First-principles data

Pd3Hf (space group Pm-3m)
functional: GGA-PBEsol
volume per atom: 15 Å³/atom
experimental value: Pd3Hf (P63/mmc): volume = 15.57 Å³/atom (diffraction)

Sc$_5$BSn$_3$ (space group P6$_3$/mcm)
functional: GGA-PBEsol
volume per atom: 20 Å³/atom

Au<sub>2</sub>SnSrZn (space group F222, orthorhombic), ordered variant in I-4m2
functional: PET-OMat-S (machine-learned potential)
volume per atom: 24 Å³/atom

In2PAs (space group Pm), +1.5% biaxial strain in the (100) plane
functional: PET-OMAD-S (machine-learned potential)
volume per atom: 27 Å³/atom

Pt$_2$Zr$_3$Si$_4$ (space group C2/m), -0.75% biaxial strain in the (010) plane
functional: PET-OMat-S (machine-learned potential)
volume per atom: 17 Å³/atom

CuBaTeF (space group P4/nmm)
functional: r²SCAN+D3(BJ)
volume per atom: 23 Å³/atom

V5S8 (space group C2/m), +0.5% biaxial strain in the (100) plane
functional: r²SCAN
volume per atom: 18 Å³/atom

Nb3Mn2Ag (space group P4/mmm)
functional: r²SCAN
volume per atom: 15 Å³/atom